Q: What does revPBE+D3 give for BaAl4Se7 (Pc)?
A: The lattice constant a is 7.591 Å, the lattice constant b is 6.451 Å, the lattice constant c is 14.526 Å and the cell angle β is 121.28 degrees.

Q: What does rVV10 give for gallium antimonide?
A: The lattice constant a is 6.249 Å.
Experimentally, it has a = 6.095 Å (298 K).

Task: estimate the HSE06+D3 result for TbB4 (P4/mbm).
Answer: lattice constant a 7.024 Å and lattice constant c 3.976 Å
Experimentally, it has a = 7.118, c = 4.029 Å (tetragonal).

Task: estimate the OFR2 result for molybdenum pentafluoride (C2/m).
Answer: lattice constant a 9.484 Å, lattice constant b 14.190 Å, lattice constant c 5.057 Å and cell angle β 97.07 degrees
Experimentally, it has a = 9.65, b = 14.245, c = 5.31 Å (293 K, powder XRD, on the paper's own axes).

Q: What does r2SCAN meta-GGA give for C14 Laves phase NbFe2 (P63/mmc)?
A: The lattice constant a is 4.889 Å and the lattice constant c is 7.955 Å.
Measurements on it find a = 4.83, c = 7.88 Å (C14 (MgZn2 type)).

Q: What does BEEF-vdW give for CsCl-type LaMg?
A: The lattice constant a is 3.980 Å.
When LaMg (Pm-3m) is measured, a = 3.973 Å (CsCl type).

Q: What does r2SCAN meta-GGA give for alpha-molybdenum(VI) oxide?
A: The lattice constant a is 14.444 Å, the lattice constant b is 3.677 Å and the lattice constant c is 3.917 Å.
In the lab, MoO3 (Pnma) shows a = 13.867, b = 3.695, c = 3.957 Å (orthorhombic alpha-MoO3, powder, the setting, XRD Rietveld refinement, on the paper's own axes).

Task: estimate the optB86b-vdW result for CsMnBr3 (P63/mmc).
Answer: lattice constant a 7.559 Å and lattice constant c 6.354 Å
In the lab, CsMnBr3 (P63/mmc) shows a = 7.618, c = 6.519 Å (powder X-ray diffraction).

Task: estimate the r2SCAN meta-GGA result for olivine-type cadmium orthogermanate.
Answer: lattice constant a 11.195 Å and lattice constant b 6.596 Å
Experiment gives it a = 11.12, b = 6.57, c = 5.19 Å (diffraction, on the paper's own axes).

Q: What does r2SCAN meta-GGA give for spinel CdIn2O4 (Fd-3m)?
A: The lattice constant a is 9.201 Å.
Measurements on CdIn2O4 (Fd-3m) find a = 9.167 Å (spinel).

Task: estimate the PBE+D3 result for TaNi3 (P21/m).
Answer: lattice constant a 4.500 Å, lattice constant b 5.074 Å, lattice constant c 8.562 Å and cell angle β 100.85 degrees
Experiment gives it a = 4.532, b = 5.125, c = 8.632 Å (quoted cell, on the paper's own axes).

Q: What does BLYP give for CuAl2-type dimanganese boride?
A: The lattice constant a is 5.118 Å and the lattice constant c is 4.228 Å.
In the lab, Mn2B (I4/mcm) shows a = 5.148, c = 4.208 Å (CuAl2 type, X-ray diffraction).

Q: What does optB88-vdW give for CsNbB2O6 (Pmn2_1)?
A: The lattice constant a is 7.596 Å, the lattice constant b is 3.985 Å and the lattice constant c is 9.741 Å.
When it is measured, a = 7.527, b = 3.988, c = 9.717 Å (diffraction, on the paper's own axes).

Task: estimate the rev-vdW-DF2 result for Pb3(B3O7)(NO3) (Pnma).
Answer: lattice constant a 10.399 Å, lattice constant b 8.066 Å and lattice constant c 11.108 Å
Measurements on it find a = 10.348, b = 7.891, c = 11.212 Å (293 K, diffraction, on the paper's own axes).

Task: estimate the vdW-DF-cx result for chalcopyrite cadmium tin phosphide (I-42d).
Answer: lattice constant a 5.906 Å and lattice constant c 11.580 Å
Experiment gives CdSnP2 (I-42d) a = 5.9, c = 11.513 Å (X-ray diffraction).

Task: estimate the revPBE result for MnP-type platinum monogermanide (Pnma).
Answer: lattice constant a 5.857 Å, lattice constant b 3.766 Å and lattice constant c 6.207 Å
As measured, it has a = 5.732, b = 3.701, c = 6.088 Å (diffraction, on the paper's own axes).